{"formula": "GaB5P6", "sg": "P1, No. 1", "case": "Si at the B position (site 3 of 5), 1 in 10", "xc": "HSE06", "calculated maximum bandgap in the neighbourhood of the Fermi energy [eV]": 0.260, "calculated ε(lowest unoccupied) − ε(highest occupied) [eV]": 0.000}
{"formula": "Hg2Zn3Se3Te2", "sg": "Cm, No. 8", "case": "Fe at the Zn position (site 1 of 3), 1 in 9", "xc": "HSE12", "calculated maximum bandgap in the neighbourhood of the Fermi energy [eV]": 1.052, "calculated ε(lowest unoccupied) − ε(highest occupied) [eV]": 1.052, "total spin moment per cell [Bohr magnetons]": 4, "largest on-site spin moment [Bohr magnetons]": 3.590}
{"formula": "enargite-type Cu3PS4", "xc": "LAK", "calculated maximum bandgap in the neighbourhood of the Fermi energy [eV]": 1.588, "calculated ε(lowest unoccupied) − ε(highest occupied) [eV]": 1.588}
{"formula": "La4Y2O9", "sg": "Cm, No. 8", "xc": "HSE06", "calculated maximum bandgap in the neighbourhood of the Fermi energy [eV]": 5.351, "calculated ε(lowest unoccupied) − ε(highest occupied) [eV]": 5.351}
{"formula": "Ga6PAs4Sb", "sg": "Cm", "xc": "HSE06", "calculated maximum bandgap in the neighbourhood of the Fermi energy [eV]": 0.850, "calculated ε(lowest unoccupied) − ε(highest occupied) [eV]": 0.850}
{"formula": "LiNbO2", "sg": "P63/mmc, No. 194", "case": "Ag at the Nb position, 1 in 8", "xc": "HSE06", "remark": "doubtful", "calculated maximum bandgap in the neighbourhood of the Fermi energy [eV]": 0.552}
{"formula": "Sr4Ta2PN5", "sg": "P1, No. 1", "case": "close pair", "xc": "r²SCAN", "calculated maximum bandgap in the neighbourhood of the Fermi energy [eV]": 2.125, "calculated ε(lowest unoccupied) − ε(highest occupied) [eV]": 2.125}
{"formula": "Sc4GaAl2N7", "sg": "Cm, No. 8", "case": "Pb at the Sc position (site 3 of 4), 1 in 12", "xc": "r2SCAN+SOC", "calculated maximum bandgap in the neighbourhood of the Fermi energy [eV]": 1.507, "calculated ε(lowest unoccupied) − ε(highest occupied) [eV]": 0.000}
{"formula": "FeTi2O5", "sg": "P-1, No. 2", "case": "N at the O position (next to 2 Fe and 2 Ti), 1 in 20", "xc": "HSE06", "remark": "doubtful", "calculated maximum bandgap in the neighbourhood of the Fermi energy [eV]": 0.723}
{"formula": "RbTlBr3", "sg": "R-3, No. 148", "case": "neutral missing Tl atom (site 2 of 2), 40-atom cell", "xc": "rSCAN", "remark": "doubtful: the result may have an error that comes from the set-up or the analysis", "calculated maximum bandgap in the neighbourhood of the Fermi energy [eV]": 0.938}
{"formula": "Rb2BaO2", "sg": "C2/m, No. 12", "case": "N at the O position, 1 in 14", "xc": "HSE06", "remark": "doubtful: the moment doesn't fit the electron count, so bands are partly filled on this k-mesh", "calculated maximum bandgap in the neighbourhood of the Fermi energy [eV]": 0.354, "calculated ε(lowest unoccupied) − ε(highest occupied) [eV]": 0.000, "total spin moment per cell [Bohr magnetons]": 1.5, "largest on-site spin moment [Bohr magnetons]": 1.681}
{"formula": "Cs2SeF2Cl4", "sg": "I4/mmm, No. 139", "case": "Sb at the Se position, 1 in 4", "xc": "DD-PBE0", "remark": "doubtful", "calculated maximum bandgap in the neighbourhood of the Fermi energy [eV]": 2.614}
{"formula": "K2HgSnSe4", "sg": "I-42m, No. 121", "case": "neutral missing Hg atom, 32-atom cell", "xc": "SCAN+rVV10", "calculated maximum bandgap in the neighbourhood of the Fermi energy [eV]": 1.342, "calculated ε(lowest unoccupied) − ε(highest occupied) [eV]": 0.404, "measured": "undoped K2HgSnSe4 (tetragonal): band gap = 2.01 eV"}
{"formula": "Pb3SnS4", "sg": "P21/m, No. 11", "case": "neutral missing S atom (next to 5 Pb and 1 Sn), 32-atom cell", "xc": "DSH", "calculated maximum bandgap in the neighbourhood of the Fermi energy [eV]": 0.622, "calculated ε(lowest unoccupied) − ε(highest occupied) [eV]": 0.622}
{"formula": "Rb2AgTaS4", "sg": "P-1, No. 2", "xc": "DD-r2SCANH", "calculated maximum bandgap in the neighbourhood of the Fermi energy [eV]": 4.642, "calculated ε(lowest unoccupied) − ε(highest occupied) [eV]": 4.642}
{"formula": "V2O5", "sg": "Fdd2, No. 43", "xc": "r2SCAN50", "calculated maximum bandgap in the neighbourhood of the Fermi energy [eV]": 8.034, "calculated ε(lowest unoccupied) − ε(highest occupied) [eV]": 8.034, "measured": "V2O5 (orthorhombic layered (Pmmn)): optical gap = 2.3 eV (single crystal, 300 K, transmission EELS)"}
{"formula": "W4S7Te", "sg": "Pm", "xc": "HSE06+D3(BJ)", "calculated maximum bandgap in the neighbourhood of the Fermi energy [eV]": 1.139, "calculated ε(lowest unoccupied) − ε(highest occupied) [eV]": 1.139}
{"formula": "Cs2PdSeTe", "sg": "Cm, No. 8", "xc": "HSE06", "calculated maximum bandgap in the neighbourhood of the Fermi energy [eV]": 1.601, "calculated ε(lowest unoccupied) − ε(highest occupied) [eV]": 1.601}
{"formula": "Cu2ZnSiS4", "sg": "Pmn21, No. 31", "case": "I at the S position (site 2 of 3), 1 in 16", "xc": "LDA", "calculated maximum bandgap in the neighbourhood of the Fermi energy [eV]": 0.860, "calculated ε(lowest unoccupied) − ε(highest occupied) [eV]": 0.000, "measured": "undoped Cu2ZnSiS4 (orthorhombic wurtz-stannite, Pmn21): optical gap = 3.25 eV (optical band edge)"}
{"formula": "AgAlSSe", "sg": "I212121, No. 24", "xc": "RS-DDH", "calculated maximum bandgap in the neighbourhood of the Fermi energy [eV]": 2.856, "calculated ε(lowest unoccupied) − ε(highest occupied) [eV]": 2.856}
{"formula": "InGa3PAs3", "sg": "Pmm2", "case": "neutral Ga vacancy (next to 4 As), 32-atom cell", "xc": "r²SCAN", "calculated maximum bandgap in the neighbourhood of the Fermi energy [eV]": 0.758, "calculated ε(lowest unoccupied) − ε(highest occupied) [eV]": 0.000}
{"formula": "Rb4HCl2Br", "sg": "P2/m, No. 10", "xc": "r²SCAN", "calculated maximum bandgap in the neighbourhood of the Fermi energy [eV]": 3.966, "calculated ε(lowest unoccupied) − ε(highest occupied) [eV]": 3.966}
{"formula": "Mg2Cd2SeTe3", "sg": "Pmm2, No. 25", "case": "neutral missing Cd atom (next to 2 Se and 2 Te), 32-atom cell", "xc": "HSE06", "calculated maximum bandgap in the neighbourhood of the Fermi energy [eV]": 2.157, "calculated ε(lowest unoccupied) − ε(highest occupied) [eV]": 2.157, "total spin moment per cell [Bohr magnetons]": 0.000, "largest on-site spin moment [Bohr magnetons]": 0.000}
{"formula": "CdZn7S7Se", "sg": "Pm", "xc": "HSE06", "calculated maximum bandgap in the neighbourhood of the Fermi energy [eV]": 2.415, "calculated ε(lowest unoccupied) − ε(highest occupied) [eV]": 2.415}
{"formula": "Cs3HSe2O8 phase III", "xc": "PBEsol+D3(BJ)", "calculated maximum bandgap in the neighbourhood of the Fermi energy [eV]": 4.115, "calculated ε(lowest unoccupied) − ε(highest occupied) [eV]": 4.115}
{"formula": "stibnite Sb2S3", "sg": "Pnma, No. 62", "case": "vanadium at the Sb position (3-fold site), 1 in 16", "xc": "PBEsol", "remark": "doubtful", "calculated maximum bandgap in the neighbourhood of the Fermi energy [eV]": 0.345, "measured": "undoped Sb2S3 (Pnma): band gap = 1.62 eV"}
{"formula": "Y4Al2O9", "sg": "P21/c, No. 14", "xc": "WC", "calculated maximum bandgap in the neighbourhood of the Fermi energy [eV]": 4.333, "calculated ε(lowest unoccupied) − ε(highest occupied) [eV]": 4.333}
{"formula": "Cd9SnSe8", "sg": "Cm", "case": "middle pair", "xc": "PBE0-1/3", "calculated maximum bandgap in the neighbourhood of the Fermi energy [eV]": 1.692, "calculated ε(lowest unoccupied) − ε(highest occupied) [eV]": 1.692}
{"formula": "Ca4Hf4O11", "sg": "Pm, No. 6", "case": "Y at the Hf position (6-fold site), 1 in 8", "xc": "HSE06", "calculated maximum bandgap in the neighbourhood of the Fermi energy [eV]": 2.860, "calculated ε(lowest unoccupied) − ε(highest occupied) [eV]": 1.297, "total spin moment per cell [Bohr magnetons]": 1, "largest on-site spin moment [Bohr magnetons]": 0.031}
{"formula": "In3GaTe2Se2", "sg": "P3m1, No. 156", "case": "neutral missing Se atom (site 1 of 4), 48-atom cell", "xc": "r2SCAN0", "remark": "doubtful", "calculated maximum bandgap in the neighbourhood of the Fermi energy [eV]": 0.524, "calculated ε(lowest unoccupied) − ε(highest occupied) [eV]": 0.524}
{"formula": "tetragonal LaVO4", "case": "Na at the vanadium position, 1 in 6", "xc": "DD-r2SCANH", "calculated maximum bandgap in the neighbourhood of the Fermi energy [eV]": 3.830, "calculated ε(lowest unoccupied) − ε(highest occupied) [eV]": 3.830, "total spin moment per cell [Bohr magnetons]": 2, "largest on-site spin moment [Bohr magnetons]": 0.650, "measured": "LaVO4 (P21/c): optical gap = 3.4 eV (roughly, from a Tauc plot that assumes an indirect gap, at room temperature, by diffuse reflectance, on a polycrystal)"}
{"formula": "AgVO3", "sg": "C2/c, No. 15", "case": "Ta at the vanadium position, 1 in 8", "xc": "PBEsol", "remark": "doubtful: this method may have relaxed the cell to another structure than the given one", "calculated maximum bandgap in the neighbourhood of the Fermi energy [eV]": 1.733, "calculated ε(lowest unoccupied) − ε(highest occupied) [eV]": 1.733}